[HSE06@PBE] Ge4SSe3 in Pm, +0.5% uniaxial strain along [010] (remark: doubtful: the step to a band edge, which was taken from another method's bands, may not hold here): computed E_gap = 1.3 eV [experiment: GeS0.25Se0.75 (alloy, Pnma): band gap 1.27 eV (nanostructure, diffuse reflectance)]
[HSE06@PBE] rhombohedral InGa3O6 in R3, biaxially strained by -1.5% in the (0001) plane: computed E_gap = 4.2 eV [experiment: (In0.25Ga0.75)2O3 (alloy): band gap 4.55 eV (PLD film)]
[HSE06@PBE] InTe, sheet: computed E_gap = 1.9 eV
[r2SCAN meta-GGA] ZnS in P63mc, started as P63mc (form 1): computed E_gap = 2.7 eV [experiment: ZnS (phase not stated): band gap 3.7 eV (0 K)]
[DFT (PBE)] TaMo3As4 in Cmc21: computed E_gap = 0.0 eV
[PBE+SOC] cubic SbRb3 in Fm-3m, at the lattice parameters of SbK3: computed E_gap = 0.8 eV [experiment: SbRb3 (cubic, Li3Bi type, Fm-3m): band gap 1.0 eV (p-type)]
[r2SCAN meta-GGA] monoclinic FeAsS in P21/c, biaxially strained by -0.75% in the (001) plane: computed E_gap = 0.8 eV [experiment: unstrained FeAsS (P21/c): band gap 0.78 eV]
[DFT-LDA] tetragonal Hf4ZrN5 in I4/mmm, biaxially strained by +1% in the (001) plane: computed E_gap = 0.0 eV
[PBE0@PBE] trigonal MgCdZn2O4 in P3m1, biaxially strained by +1.5% in the (0001) plane: computed E_gap = 2.1 eV
[GW (G₀W₀@PBE)] orthorhombic Al3P2As in Imm2, ε_[001] = -2.25%, uniaxial: computed E_gap = 2.0 eV
[PBE0@PBE] monoclinic CdSnO2 in P21/m: computed E_gap = 1.8 eV
[PBE+D3(BJ)] orthorhombic CoSnH3 in Cmcm, ε_[001] = +1.5%, uniaxial: computed E_gap = 0.0 eV
[r2SCAN meta-GGA] trigonal HfSnS4 in P3m1, biaxially strained by +2% in the (0001) plane: computed E_gap = 1.3 eV
[DFT-LDA] B11 ZrAg in P4/nmm, biaxially strained by -1.5% in the (100) plane: computed E_gap = 0.0 eV
[revPBE] A15 Cr3Si: computed E_gap = 0.0 eV [experiment: band gap 0 eV (A15, metallic, no gap)]
[PBE0] zinc-blende BP in F-43m: computed E_gap = 2.8 eV [experiment: band gap 2.0 eV (298 K)]